First-principles data

rutile SnO2 (P4_2/mnm, no. 136) | GGA-PBE | volume: 12.6 Å³ per atom; vs experiment: volume 11.97 Å³/atom (diffraction)
cubic AlIn3P4 (P-43m, no. 215) | SevenNet-0 (machine-learned potential) | volume: 24.9 Å³ per atom
tetragonal Li3PSe4 (I-42m, no. 121) | GGA-PBE | volume: 23.6 Å³ per atom
orthorhombic Hf2ZrC3 (Immm, no. 71) | DFT-LDA | volume: 12.2 Å³ per atom
monoclinic Mg3ZnSn2O8 (Pm, no. 6) | MACE-MPA-0 (machine-learned potential) | volume: 11.6 Å³ per atom
Sc4ZrTi2O12 (R-3) | GGA-PBE | volume: 11.5 Å³ per atom
monoclinic W2MoS3Se3 (Cm, no. 8) | PET-OMat-S+D3(BJ) (machine-learned potential) | volume: 18.7 Å³ per atom
BaGe3 (R-3m) | r²SCAN | volume: 25.4 Å³ per atom
SnSi2C3 (Cmc21) | GGA-PBEsol | volume: 11.9 Å³ per atom
NbW (Pm) | DFT-LDA | volume: 16.2 Å³ per atom
rhombohedral Hf3ZrMo2N6 (R3, no. 146) | GGA-PBEsol | volume: 11.1 Å³ per atom
cubic CuAg3Cl4 (P-43m, no. 215) | GGA-PBE | volume: 25.5 Å³ per atom
rhombohedral NiMn (R-3m, no. 166) | MEAM (force field) | volume: 11.7 Å³ per atom; vs experiment: NiMn (P4/mmm): volume 11.89 Å³/atom (diffraction)
trigonal Ge2Sb2Se5 (P-3m1, no. 164) | r2SCAN+rVV10 | volume: 24.9 Å³ per atom
cubic double perovskite Sr2ScTaO6 | GGA-PBEsol | volume: 13.2 Å³ per atom
rhombohedral GaAlSb2 (R3m, no. 160) | DFT-LDA | volume: 28.3 Å³ per atom
monoclinic ZnSiO3 (C2/m, no. 12) | rigid-ion Morse (force field) (remark: doubtful: it relaxed to a cell whose proportions differ from the given one's by over 8%) | volume: 10.8 Å³ per atom; vs experiment: ZnSiO3 (C2/c): volume 11.05 Å³/atom (diffraction)
orthorhombic Ba2SnTiO6 (Amm2, no. 38) | SevenNet-0 (machine-learned potential) | volume: 14.2 Å³ per atom
trigonal Pd4Ag5Sn3 (P3m1, no. 156) | MACE-MPA-0 (machine-learned potential) | volume: 18.0 Å³ per atom
hexagonal InS (P6_3/mmc, no. 194) | PBE+D3(BJ) | volume: 26.1 Å³ per atom; vs experiment: InS (Pnnm): volume 23.29 Å³/atom (diffraction)
hexagonal HfMoN2 (P-6m2, no. 187) | PET-OMat-S (machine-learned potential) | volume: 10.9 Å³ per atom
rhombohedral In4NP3 (R3m, no. 160) | GGA-PBE | volume: 23.8 Å³ per atom
monoclinic GeSi5N8 (Pm, no. 6) | r²SCAN | volume: 10.7 Å³ per atom
hexagonal AlCu (P-6m2, no. 187) | r²SCAN | volume: 13.2 Å³ per atom; vs experiment: AlCu (C2/m): volume 14.03 Å³/atom (diffraction)
orthorhombic MnRuP2 (Pmn2_1, no. 31) | GGA-PBEsol | volume: 12.1 Å³ per atom
monoclinic SnSi3O8 (P2/m, no. 10) | GGA-PBE | volume: 9.1 Å³ per atom
monoclinic Zn8S6SeTe (Cm, no. 8) | SCAN | volume: 20.7 Å³ per atom
rhombohedral InVO3 (R-3, no. 148) | GGA-PBEsol | volume: 24.0 Å³ per atom
monoclinic NbW2S6 (Cm, no. 8) | PBE+D3(BJ) | volume: 17.6 Å³ per atom
triclinic YScTa2O8 (P1, no. 1) | GGA-PBEsol | volume: 11.3 Å³ per atom
monoclinic TiNbSi4 (P2_1/m, no. 11) | SevenNet-0 (machine-learned potential) | volume: 14.8 Å³ per atom
In6Ga2BAl3Sb12 (P1) | MACE-MPA-0 (machine-learned potential) | volume: 31.9 Å³ per atom